DFT results

## AlB2-type manganese diboride
DFT (PBEsol) results
DOS near EF (about ±0.4 eV): 0.271 states/eV per atom
maximum spin magnetic moment on a single atom: 2.130 Bohr magnetons
measured: ordered moment 2.6 μB (powder, for Mn, neutron diffraction)

## Ba4Li8SnBiAs6 [I-42m, tetragonal]
DFT (r2SCAN) results
D_calc: 4.988 g/cm^3
average nearest-neighbour interatomic distance: 2.783 Å
unit-cell parameter a: 6.357 Å
d_avg (Li site to first-shell neighbours): 2.726 Å

## YCuSTe [R-3m]
r2SCAN+rVV10 results
calculated minimum direct energy gap: 1.493 eV

## KLiInAs [R3m, rhombohedral]
DFT (PBEsol) results
remark: doubtful
CBM effective mass: 0.31 m0

## 33R-silicon carbide
DFT (r2SCAN) results
volume per atom: 10.3 Å^3/atom
measured: SiC (P3m1): volume 10.34 Å³/atom (diffraction)

## FeNbGe2 [Pmmn, orthorhombic], AFM ↑↓↑↓
rev-vdW-DF2 results
maximum spin magnetic moment on a single atom: 1.768 Bohr magnetons
ΔE vs. the FM-start solution: 300.5 meV per Fe atom

## HfPtIn5 [P4/mmm]
HISS results
lowest zone-center optical phonon frequency (negative if imaginary): 59.79 cm⁻¹

## CoPd2 [Cmcm, orthorhombic], FM configuration
DFT (r2SCAN) results
net magnetization: 0.92 μB per atom

## Zr5TaSiC3 [P3m1, trigonal]
PET-OMat-S (machine-learned potential) results
ΔHf: -0.54 eV atom⁻¹

## Ce2STeH2 [P-3m1, trigonal]
SevenNet-l3i5 (machine-learned potential) results
remark: without LO-TO splitting
highest phonon wavenumber at q = 0 (without LO–TO splitting): 933 cm⁻¹

## Au8SF6 [R-3, rhombohedral]
hybrid DFT (HSE06) results
calculated minimum direct energy gap: 1.111 eV

## La2WO6 [Pmn21], -2.25% biaxial strain in the (001) plane
DFT (PBEsol) results
CBM effective mass: 1.38 m0